Computed values

IrCuB (space group Fdd2), (010)-oriented surface, 9.9 Å thick | DFT-HSE06 | computed electronic band gap 0.00 eV
Rh₈Pd (space group I4/mmm), (110)-oriented surface, 11.4 Å thick | rVV10 | computed electronic band gap 0.00 eV
gallium orthoniobate (space group I4₁md), (110)-oriented surface, 9.3 Å thick | DFT-r2SCAN | computed electronic band gap 3.00 eV
Np₂Pt₂In (space group P4/mbm) | r2SCAN-L | computed electronic band gap 0.00 eV
SmSF (space group P4/nmm) | PBEsol+SOC | computed electronic band gap 0.00 eV; vs experiment: band gap 2.53 eV (optical absorption edge)
Sc3Ta2NbC6, (010) film, about 14 Å thick ({11-20} on the underlying hexagonal axes) | HISS | computed electronic band gap 0.00 eV
Cu₂HgSiS₃Se (space group Cm), (010)-oriented surface, 3.9 Å thick | DFT-PBEsol | computed electronic band gap 1.03 eV
KSrBi, slab model of the (101̄0) surface, thickness t ≈ 10 Å | DFT-PBEsol | computed electronic band gap 0.00 eV
Ag₂CuAl₂ (space group R3m) | HISS | computed electronic band gap 0.00 eV
YbPtGe (space group Pnma), (001)-oriented surface, 11.2 Å thick | DFT-HSE06 | computed electronic band gap 0.00 eV; vs experiment: bulk YbPtGe (Pnma): band gap 0 eV (a metal, no gap)
aluminium monotelluride (space group C2/m) | DFT (LDA) | computed electronic band gap 1.42 eV
aluminium(II) oxide (space group Immm) | DFT-HSE06 | computed electronic band gap 2.99 eV
MgZnTe₂, slab model of the (110) surface, ~11 Å thick, outermost Te replaced by S | HISS | computed electronic band gap 2.78 eV
Ag₂CdGeSe₃Te (space group Cm) | DFT-r2SCAN | computed electronic band gap 0.17 eV
CsSbF4 (space group C2), (100) surface, 7.5 Å film | DFT-HSE06 | computed electronic band gap 5.67 eV
silver aluminium diselenide (space group Fdd2) | DFT-HSE06 | computed electronic band gap 2.32 eV; vs experiment: AgAlSe2 (I-42d): band gap 2.5 eV
TaRh₅Ga₄ (space group P4/mmm), (110)-oriented surface, 8.3 Å thick | HSEsol | computed electronic band gap 0.00 eV
CaAuAl (space group P4/nmm) | HSEsol | computed electronic band gap 0.00 eV
Pd3InSn (space group C2/m) | DFT-r2SCAN | computed electronic band gap 0.00 eV
Fe₄CoNiSn₆ (space group Immm) | BLYP | computed electronic band gap 0.00 eV
Sc₂Zn (space group I4/mmm), (100)-oriented surface, 8.1 Å thick | DFT-HSE06 | computed electronic band gap 0.00 eV
In₂TeMoO₈ (space group Cmmm), (010)-oriented surface, 10.4 Å thick | DFT-HSE06 | computed electronic band gap 0.44 eV
Sc₅PSe₄ (space group I4/m), (100)-oriented surface, 17.0 Å thick | HSE03 | computed electronic band gap 0.00 eV
Hf2AlSi2 (space group Immm), (100) surface, 3.8 Å film | HISS | computed electronic band gap 0.00 eV
LaRhAl₂ (space group Cmcm), (001)-oriented surface, 10.9 Å thick | DFT-HSE06 | computed electronic band gap 0.00 eV
Zr₃Pd₄Sb₄ (space group I4̄2m) | DFT-r2SCAN | computed electronic band gap 0.84 eV
diiron triselenide (space group R3̄c) | HSE03 (remark: doubtful) | computed electronic band gap 0.20 eV
Ta₂Co₃Au₂ (space group R3̄m), (0001)-oriented surface, 19.9 Å thick | HISS | computed electronic band gap 0.00 eV
GaAlSb₂ (space group Pmn2₁), (100)-oriented surface, 17.3 Å thick | DFT-HSE06 | computed electronic band gap 1.27 eV
GeSi₆C (space group R3m), (112̄0)-oriented surface, 5.5 Å thick | DFT-r2SCAN | computed electronic band gap 0.00 eV
SnGe₈C (space group R3m) | DFT-HSE06 | computed electronic band gap 0.00 eV
HfZr2MoC4 (space group C2/m), (010) surface, 4.8 Å film | DFT-PBEsol | computed electronic band gap 0.00 eV